First-principles data

B1 calcium monoselenide by r2SCAN+D3 → electronic permittivity 5.12 [lab value: electronic permittivity = 5.1 (rock-salt)]
magnesium ferrite (#74) by HSE06 → electronic permittivity 4.67
LiGaO2 (Pna21) by LDA → electronic permittivity 3.34 [lab value: electronic permittivity = 3.027 (along a, ellipsometry)]
alpha-bismuth orthotantalate, on the r2SCAN+rVV10 structure by r²SCAN → electronic permittivity 5.41
HgIn2Te4 (I-42m) by revPBE+D3 → electronic permittivity 12.4 [lab value: electronic permittivity = 8.53 (defect stannite, single crystal, along c, 300 K, infrared reflectivity)]
parascandolaite (potassium trifluoromagnesate) by PBE → electronic permittivity 2.07 [lab value: electronic permittivity = 1.85 (single crystal, infrared reflectivity at room temperature)]
wulfenite (PbMoO4) (I41/a) by BLYP → electronic permittivity 4.85
CaNb2O6 (Pbcn) by revPBE+D3 → electronic permittivity 4.67
perovskite BaZrS3 (Pnma) by r²SCAN → electronic permittivity 8.21
calcite-type iron(II) carbonate by PBE+U → electronic permittivity 3.47
6H-perovskite ZnBa₃Sb₂O₉ by LDA → electronic permittivity 4.41
silver orthomolybdate (#227) by HSEsol → electronic permittivity 4.36
aluminium antimonide (#216) by r²SCAN → electronic permittivity 10.2 [lab value: electronic permittivity = 10 (cubic)]
LiMgVO4 (Cmcm) by r2SCAN0 → electronic permittivity 3.18
KTiO(AsO4) (Pna21) by HSEsol → electronic permittivity 3.25
terbium orthoferrite (#62), on the r2SCAN+D4 structure by HSE06 (remark: on the structure from r²SCAN+D4) → electronic permittivity 5.01 [lab value: electronic permittivity = 4.79 (orthorhombic perovskite, single crystal, along b, 300 K, infrared reflectivity fit)]
rock-salt barium monoselenide (#225) by PBE0 → electronic permittivity 4.62 [lab value: electronic permittivity = 4.97 (rock-salt)]
lanthanum magnesium titanate (#14), on the r2SCAN+rVV10 structure by r²SCAN → electronic permittivity 4.82
stolzite (lead(II) tungstate) by HSE06 → electronic permittivity 4.25 [lab value: electronic permittivity = 4.3 (single crystal, in the basal plane, 293 K, infrared reflectivity oscillator fit)]
Ba₄NaSb₃O₁₂ (#229) by r2SCANh → electronic permittivity 3.81
Be₃Al₂Si₆O₁₈ beryl by r2SCAN0 → electronic permittivity 2.33
scheelite-type calcium molybdenum oxide by r2SCAN+D3 → electronic permittivity 3.79
SrGa2O4 (P21/c) by PBEsol → electronic permittivity 3.46
YVO4 (I41/amd) by B3LYP → electronic permittivity 3.74